First-principles data

Formula	Symmetry	Case	experiment	Method	Result
full-Heusler Fe$_2$TaAl	Fm$\bar{3}$m	-	-	r2SCAN	net magnetization 0.0 μ_B/atom
Er$_2$Ni$_2$Si$_3$	Cmcm	-	-	r2SCAN	density ρ 7.95 g/cc; formation energy with respect to competing phases 52 meV per atom; DOS at the Fermi level 0.43 per eV per atom
AlTi$_3$Nb$_2$N$_3$	P4/mmm	spin-orbit: if heavy	-	anisotropic Eliashberg theory in r²SCAN	T$_c$ (anisotropic Eliashberg, r2SCAN, any SOC correction included) 5.0 K
BiAsO$_3$	Cc	-	-	r²SCAN+D4	formation enthalpy -1.4 eV per atom
Mn$_3$Fe$_3$GaSiB	P$\bar{6}$	-	-	r2SCAN	formation enthalpy -0.2 eV per atom
Ca$_3$GeTe$_4$	R$\bar{3}$m	-	-	r2SCAN	net magnetization 0.0 μ_B/atom
Si3P2	C2/m	temperature: 300	-	Boltzmann equation in the hybrid HSE06	HSE06-BTE ⟨κ$_l$⟩ at 300 K 48.50 W/mK; lowest principal lattice thermal conductivity κ$_{lat}$ at T = 300 K with the HSE06 hybrid functional 29.96 W/mK; ratio of the largest to the smallest principal lattice thermal conductivity at 300 K calculated with the HSE06 hybrid functional 2.7; mean relative phonon linewidth at 300 K (HSE06) 0.3 %; relative weight of the Wigner coherence term in κ$_{lat}$ at 300 K (BTE with the HSE06 hybrid functional) 0.17 %
In$_2$Pb$_2$Bi$_2$Te	R$\bar{3}$m	-	-	r2SCAN	width of the hyperbolic energy window 0.00 eV; chroma √(a*² + b*²) 2; L* 90; red–green coordinate a* -1; colour coordinate b* -2; lowest of the three principal plasma energies 3.78 eV
ScZrN$_2$	R$\bar{3}$m	-	-	r2SCAN	volume 12 Å^3/atom
Sr2NiPdH6	Fm-3m	-	-	r2SCAN	volume 10 Å^3/atom
Be3H2F4	C2	-	-	r²SCAN+rVV10	volume 9 Å^3/atom
Bi$_2$VTe$_4$	R$\bar{3}$m	-	-	r²SCAN+rVV10	calculated E$_{gap}$ 0.6 eV
Pt5Hf4SnS20	P2/m	-	-	MPB, on r²SCAN+rVV10 with the gap of HSE06	smallest centre-to-centre separation of a waveguide pair at λ = 1310 nm 855 nm
Cs$_4$KSiBiAs$_2$	P2$_1$/m	(001) slab	-	r2SCAN	γ$_{surf}$ 0.1 J/m²
Sc$_2$AlO$_4$	Fd$\bar{3}$m	-	-	r²SCAN, from the optical spectrum	plasma frequency of the Drude term 2.28 eV
BaSi$_7$P$_{10}$	P1	-	-	r2SCAN	density ρ 2.88 g/cc; formation energy with respect to competing phases -41 meV per atom; atomisation energy per atom 4.19 eV per atom
Fe5Co3	Im-3m	-	-	r2SCAN	maximum atomic magnetic moment μ$_{max}$ 2.96 μB; magnetization 2.43 T; magnitude of the spin polarisation P at the Fermi energy 9 %; FM stabilisation energy against the most favourable competing order 219 meV per magnetic atom
Pb$_{15}$Ti$_{16}$SnO$_{48}$	P4mm	-	-	r2SCAN	density ρ 7.44 g/cc; formation energy with respect to competing phases 7 meV per atom; atomisation energy per atom 5.75 eV per atom
Cr$_4$Ti$_5$GeO$_{18}$	P$\bar{1}$	-	-	r²SCAN+U, with HSE06's ε∞	ε$_s$ 25
Bi$_3$Re$_3$O$_{11}$	Pn$\bar{3}$	-	band gap 0 eV (KSbO3-type cubic, metallic, no gap)	r2SCAN	calculated E$_{gap}$ 0.0 eV
LuSc5Au6Sb8	I-4	temperature: 600, bands: hse06, carriers: electrons, doping: 19	-	AMSET without the carriers' screening of phonons (r²SCAN's bands fitted to HSE06's, with spin-orbit coupling)	Seebeck coefficient calculated with AMSET at 600 K and an electron concentration of 10¹⁹ cm⁻³ -318 μV K⁻¹; peak n-type thermoelectric power factor S²σ at 600 K from AMSET 36.2 μW/(cm K²); maximum n-type power factor along the best axis at 600 K (AMSET) 38.3 μW/(cm K²); thermoelectric power factor (PF) anisotropy ratio, best/worst axis, with electron doping optimised for the best axis (AMSET, T = 600 K) 1.2; ZT at optimal n-type doping (T = 600 K, assumed κ$_L$) 1.09
Pb$_{12}$Bi$_2$Se$_{15}$	R$\bar{3}$m	-	-	HSE06	calculated E$_{gap}$ 0.7 eV
IrP2	P21/c	temperature: 300	-	r2SCAN	lattice thermal conductivity along [001] at 300 K obtained by solving the BTE with r2SCAN force constants 52.97 W/mK
NaSiP$_3$	P$\bar{4}$2$_1$m	-	-	HSE06	volume 21 Å^3/atom
KNaCu$_6$S$_4$	R$\bar{3}$m	-	-	HSE06	calculated minimum vertical gap between the valence and conduction bands 2.01 eV
NiGeO$_3$	R$\bar{3}$	-	-	r2SCAN	formation enthalpy -1.6 eV per atom
Ba3Ta2O5N2	Cmc21	-	-	r²SCANh	volume 15 Å^3/atom
Ba$_2$AuO$_4$	I4/mmm	-	-	isotropic Eliashberg theory in PBEsol	superconducting critical temperature T$_c$ from the isotropic Eliashberg equations 0.9 K
Sc$_6$FeInTe	P$\bar{6}$	-	-	PBEsol	formation enthalpy -0.5 eV per atom
RuRh3Al4	Im-3m	-	-	r2SCAN	calculated E$_{gap}$ 0.0 eV
MgGaSiAs$_3$	Cc	-	-	HSE06	calculated minimum vertical gap between the valence and conduction bands 1.82 eV
NaGeSi$_2$As$_3$	P6$_3$	-	-	r2SCAN	formation enthalpy -0.1 eV per atom